Cd2HgTe3 (I-4m2), (100) surface, 7.1 Å film
functional: HSE06@PBE
calculated direct band gap: 1.762 eV

sodium yttrium fluoride (NaYF4) (R-3m, No. 166), (11-20) surface, film 5.7 angstroms in thickness
functional: HSEsol
calculated direct band gap: 7.977 eV

AlNO4 (P21), (100) surface, 11.6 Å film
functional: PBE+D3
calculated direct band gap: 1.871 eV

zirconium silicate (ZrSiO4) (I41/amd, No. 141)
functional: HSE06@PBE
calculated direct band gap: 7.351 eV

(110)-oriented zinc-blende gallium phosphide surface (F-43m, No. 216), film 15.4 angstroms in thickness
functional: DFT (PBE)
calculated direct band gap: 1.727 eV
measured: bulk GaP (F-43m): smallest direct gap = 2.9 eV (0 K)

zinc-blende Si0.5Ge0.5
functional: PBE0@PBE
calculated direct band gap: 3.142 eV

(10-10)-oriented wurtzite magnesium telluride surface, film 4.0 angstroms in thickness
functional: HSE06@PBE
calculated direct band gap: 3.672 eV
measured: bulk MgTe (β, wurtzite, P63mc): band gap = 3.49 eV (direct)

(100)-oriented ordered Ge0.25Si0.75 surface (P2/m, No. 10), slab thickness 12.8 Å, H-passivated
functional: HSE06@PBE
calculated direct band gap: 1.631 eV

(11-20)-oriented ordered Sn0.5Ge0.25Si0.25 surface (R3m, No. 160), slab thickness 8.6 Å, H-passivated
functional: r2SCAN+D3(BJ)
calculated direct band gap: 1.348 eV

Hf2ZrSe6 (C2/m, No. 12), ultrathin sheet, 2-layer slab
functional: rev-vdW-DF2
calculated direct band gap: 0.558 eV

C40 tungsten disilicide
functional: HSEsol
calculated direct band gap: 1.197 eV

(10-10)-oriented B4 zinc oxide surface, film 11.4 angstroms in thickness
functional: PBE0@PBE
calculated direct band gap: 3.215 eV
measured: bulk ZnO (P63mc): band gap = 3.4 eV (298 K)

scheelite-type SrMoO4 (I41/a), (001) surface, 6.1 Å film
functional: DFT (PBE)
calculated direct band gap: 3.807 eV

alpha-vanadium pentoxide (Pmmn, No. 59), ultrathin sheet, 2-layer slab
functional: HSEsol
calculated direct band gap: 3.633 eV
measured: bulk V2O5 (Pmmn): smallest direct gap = 2.3 eV (powder, diffuse reflectance)

(100)-oriented ordered Hf0.5Zr0.5O2 surface (I-4m2, No. 119), film 8.0 angstroms in thickness
functional: HSE06@PBE
calculated direct band gap: 6.243 eV

Al2SeS (P63mc), sheet, 1 layer
functional: optB88-vdW
calculated direct band gap: 2.807 eV

SnHfO4 (Cmmm)
functional: HSE06@PBE
calculated direct band gap: 4.197 eV

(010)-oriented β-bismuth trifluoride surface, film 7.2 angstroms in thickness
functional: HSE06@PBE
calculated direct band gap: 5.972 eV

(100)-oriented GeSi5 surface (Imm2, No. 44), slab thickness 7.8 Å, H-passivated
functional: PBE0@PBE
calculated direct band gap: 2.552 eV

HfNiSi (F-43m), (110) surface, 8.1 Å film
functional: DFT (PBEsol)
remark: doubtful: the gap is so narrow that the bands may be crossed or inverted
calculated direct band gap: 0.321 eV

(11-20)-oriented ordered In0.75Ga0.25P surface (R3m, No. 160), film 4.1 angstroms in thickness
functional: DFT (PBEsol)
calculated direct band gap: 1.965 eV
measured: In0.75Ga0.25P (P63mc): band gap = 1.6 eV (nanostructure, 10 K, photoluminescence assigned to band-to-band emission)

(010)-oriented GaAl5P2As4 surface (Cm, No. 8), film 6.0 angstroms in thickness
functional: HSE06@PBE
calculated direct band gap: 1.007 eV

(11-20)-oriented ordered In0.5Ga0.5As surface (P3m1, No. 156), film 8.4 angstroms in thickness
functional: hybrid DFT (HSE06)
calculated direct band gap: 1.749 eV
measured: bulk In0.5Ga0.5As (alloy, F-43m): band gap = 0.81 eV

(0001)-oriented trigonal tellurium surface (P3121, No. 152), film 6.0 angstroms in thickness
functional: HSE06@PBE
calculated direct band gap: 1.183 eV
measured: bulk Te (P3121): band gap = 0.33 eV